Within DFT (PBE), a neutral N vacancy in CdZnC4N4S4 (I-4) (28-atom cell, from the pure elements) (remark: doubtful: it includes the strain energy of another functional's geometry) is found to have a formation energy of 2.74 eV.
The (001) surface of HfZr2N3 (I4/mmm) (20.6 Å film) was studied in DFT (r2SCAN), where its DOS near E_F (about ±0.2 eV) equals 0.331 states/eV per atom.
Within DFT (PBEsol), the (11-20) surface of CoZnOS (P3m1) (3.4 Å film) is found to have a total magnetic moment per atom of 0.75 μB/atom.
Al₅GaP₆ (P31m, no. 157) was studied in DFT (PBE), where its volume equals 20.9 Å^3/atom.
A neutral Al vacancy defect (site 3 of 3) in ordered Ga₀.₅Al₁.₅O₃ (Cm, no. 8) (30 atoms/cell) was studied in PBEsol+D3, where its net spin magnetic moment per cell equals 3 Bohr magnetons and its highest spin magnetic moment among all atomic sites equals 0.590 Bohr magnetons.
Within DFT (PBE), CdZnSSe (11-20) (P3m1, no. 156) (8.2 Å slab) is found to have an E_vac − E_VBM of 5.99 eV.
Cd4SSeTe2 (Pm) was studied in DFT (PBEsol), where its unit-cell parameter a equals 7.208 Å, its b-axis lattice constant equals 4.401 Å and its unit-cell parameter c equals 7.620 Å.
Ti2VCN2 (P3m1) was studied in DFT (PBEsol), where its unit-cell parameter a equals 2.960 Å and its unit-cell parameter c equals 7.231 Å.
Within DFT (PBEsol), ZrVSi (P4/nmm) is found to have a DOS near E_F (about ±0.2 eV) of 0.500 states/eV per atom.
Mo₂WSn₆ (C222, no. 21) was studied in DFT (LDA), where its crystal density equals 10.72 g/cm³, its mean distance to the closest neighbouring atom equals 2.859 Å, its unit-cell parameter a equals 5.142 Å, its b-axis lattice constant equals 8.903 Å, its unit-cell parameter c equals 7.360 Å and its average distance from Mo to its 10 nearest neighbors equals 2.925 Å.
Hf substituting for Zr in Zr4Co7Ge6 (Im-3m) (25% Hf) was studied in LAK, where its DOS near E_F (about ±0.4 eV) equals 0.431 states/eV per atom.
ordered ZnS₀.₅Se₀.₅ (11-20) (P3m1, no. 156) (5.9 Å slab) was studied in PET-OMAD-S (machine-learned potential), where its surface energy per unit area equals 0.41 J/m^2.
ordered Bi₂S₁.₅Te₁.₅ (0 1 0) (Cm, no. 8) (6.3 Å slab) was studied in DFT (PBEsol) (remark: doubtful: the cell's symmetry or starting geometry may have kept it from a lower structure), where its theoretical E_g (direct) equals 0.731 eV. In the lab, bulk Bi2S1.5Te1.5 (alloy, R-3m) shows a band gap of 0.2 eV (ARPES at 10-80 K).
Within DFT (PBE), LaAu₂Si₂ (I4/mmm, no. 139) is found to have a volume of 19.8 Å^3/atom. Experimentally, LaAu2Si2 (I4/mmm) has a volume of 19.15 Å³/atom (diffraction).
D022 tantalum trialuminide (1 0 0) (5.8 Å slab) was studied in PET-OMat-S (machine-learned potential), where its surface energy per unit area equals 1.97 J/m^2.
Within DFT (LDA), a vanadium dopant on a Ti site (site 2 of 2) in ordered Hf₀.₂₅Ti₀.₇₅Si₂ (C222, no. 21) (1 in every 6 substituted) is found to have a ΔE_sub of 0.42 eV.